DFT results

- Cu3Te2 (space group P4/nmm), compare: elements: RPBE volume in RPBE 25.21 Å³ per atom, formation energy in RPBE -0.028 eV per atom
- BaLa2MgO5 (space group I4/mcm, #140), compare: mixture: RPBE volume in RPBE 16.23 Å³ per atom, formation energy in RPBE -2.844 eV per atom
- NdCuO2 (space group R-3m, #166), compare: mixture: RPBE (remark: 4f levels left out) volume in RPBE 18.07 Å³ per atom, formation energy in RPBE -2.127 eV per atom [experiment: volume 16.99 Å³/atom (diffraction)]
- ZrPt5GaAl (space group I4mm), compare: mixture: RPBE volume in RPBE 15.97 Å³ per atom, formation energy in RPBE -0.896 eV per atom
- Li5AgO3 (space group C2/m, #12), compare: mixture: RPBE volume in RPBE 10.61 Å³ per atom, formation energy in RPBE -1.434 eV per atom
- HfIrSn (space group P-62m, #189), compare: structure: RPBE volume in RPBE 19.66 Å³ per atom, formation energy in RPBE -0.641 eV per atom
- LuCCl (space group C2/m, #12), compare: mixture: RPBE volume in RPBE 22.56 Å³ per atom, formation energy in RPBE -1.140 eV per atom
- full-Heusler Ni2ZrSn, compare: mixture: RPBE volume in RPBE 16.12 Å³ per atom, formation energy in RPBE -0.474 eV per atom [experiment: volume 15.45 Å³/atom (diffraction)]